Calculated properties

| Formula | Symmetry | Case | Method | Remark | Result | measured |
|---|---|---|---|---|---|---|
| GeSi₅N₈ | Pm | sheared by +2.25% between the [001] and [010] axes | GFN1-xTB (tight binding) | - | hole conductivity effective mass (directional harmonic mean) 1.850 m_e; total energy per atom referenced to zero strain 1.162 meV per atom; shearing stress 1.431 GPa | - |
| yttrium lutetium oxide YLuO₃ | P3m1 | - | PBEsol | - | hole conductivity effective mass (directional harmonic mean) 0.863 m_e | - |
| cadmium indium selenide CdIn₂Se₄ | P-42m | +1% (001) biaxial strain | mBJ | doubtful | hole conductivity effective mass (directional harmonic mean) 0.576 m_e | - |
| potassium iron selenide KFeSe₂ | C2/c | +0.75% (001) biaxial strain | LDA | - | hole conductivity effective mass (directional harmonic mean) 0.947 m_e; highest spin magnetic moment among all atomic sites 2.942 μB | unstrained KFeSe2 (C2/c): ordered moment = 3 μB (powder, for Fe, neutron diffraction) |